Computed values

MgZnO2 in Amm2, Al substituting for Zn, under -0.5% of biaxial strain in the (10-10) plane, 12.5% Al
functional: PBEsol
lattice constant a: 4.260 Å
lattice constant b: 3.458 Å
lattice constant c: 6.059 Å
mean distance from the doped site to its 5 nearest neighbours: 1.888 Å
change in volume per atom: 0.051 %

Au2CuSn3 in P-3m1, point defect Pb_Sn (site 1 of 3), substitution level 1/18
functional: PBEsol
lattice constant a: 4.274 Å
lattice constant c: 16.05 Å
mean distance from the doped site to its 6 nearest neighbours: 2.856 Å
change in volume per atom: 0.553 %

MoVS4 in P-6m2
functional: PBE+D3(BJ)
lattice constant a: 3.144 Å
lattice constant c: 11.81 Å

GeMoSi in Cmcm, point defect W_Mo, 25% W doping
functional: PBE
lattice constant a: 4.644 Å
lattice constant b: 8.075 Å
lattice constant c: 4.637 Å
mean distance from the doped site to its 10 nearest neighbours: 2.681 Å
change in volume per atom: 0.166 %

cubic BaSnO3 in Pm-3m, V substituting for Sn, 1 in 8
functional: PBE
lattice constant a: 4.156 Å
mean distance from the doped site to its 6 nearest neighbours: 1.996 Å
change in volume per atom: -1.600 %

GaInTe2 in P-6m2
functional: PBE+D3(BJ)
lattice constant a: 4.199 Å
lattice constant c: 16.92 Å
density: 5.652 g/cm³
mean distance to the nearest neighbour: 2.694 Å
mean distance from Ga to its 4 nearest neighbours: 2.647 Å

Th2Zn in I4/mcm
functional: r²SCAN
lattice constant a: 7.637 Å
lattice constant c: 5.537 Å
density: 10.89 g/cm³
mean distance to the nearest neighbour: 3.051 Å
mean distance from Th to its 15 nearest neighbours: 3.598 Å
expt.: a = 7.614, c = 5.658 Å (diffraction)

Ge2MgO6Zn in R3, point defect Al_Ge (site 1 of 2), substitution level 1/8
functional: LDA
lattice constant a: 4.922 Å
lattice constant c: 13.59 Å
mean distance from the doped site to its 6 nearest neighbours: 1.902 Å
change in volume per atom: -0.594 %

C15 Ir2Sr, point defect Au_Ir, substitution level 1/16
functional: PBE
lattice constant a: 7.779 Å
mean distance from the doped site to its 6 nearest neighbours: 2.843 Å
change in volume per atom: 1.064 %

C2NZr3 in P-31m
functional: PBEsol
lattice constant a: 5.622 Å
lattice constant c: 5.444 Å

molybdenite (MoS2) in P63/mmc, point defect As_S, biaxial ε_∥ = +3.6% on (0001), doping level 1/16
functional: PBE+D3(BJ)
lattice constant a: 3.261 Å
lattice constant c: 11.78 Å
mean distance from the doped site to its 3 nearest neighbours: 2.542 Å
change in volume per atom: -1.187 %

GeSi in Imm2, point defect Sb_Ge, biaxial ε_∥ = +1.2% on (110), doping level 1/16
functional: PBEsol
lattice constant a: 3.927 Å
lattice constant b: 3.963 Å
lattice constant c: 5.604 Å
mean distance from the doped site to its 4 nearest neighbours: 2.583 Å
change in volume per atom: 0.357 %

B2SiV5 in Fmmm, point defect Hf_V (3-fold site), substitution level 1/20
functional: r²SCAN
lattice constant a: 8.206 Å
lattice constant b: 8.176 Å
lattice constant c: 10.82 Å
mean distance from the doped site to its 3 nearest neighbours: 2.367 Å
change in volume per atom: 2.454 %

HfO8Ti3 in P-4m2
functional: PBEsol
lattice constant a: 3.827 Å
lattice constant c: 9.793 Å

NbSi4Ti in Pmma
functional: PBEsol
lattice constant a: 3.568 Å
lattice constant b: 3.520 Å
lattice constant c: 13.66 Å
density: 4.900 g/cm³
mean distance to the nearest neighbour: 2.499 Å
shortest distance between two atoms: 2.400 Å

NbO4Zr in P-4m2
functional: PBEsol
lattice constant a: 3.558 Å
lattice constant c: 5.059 Å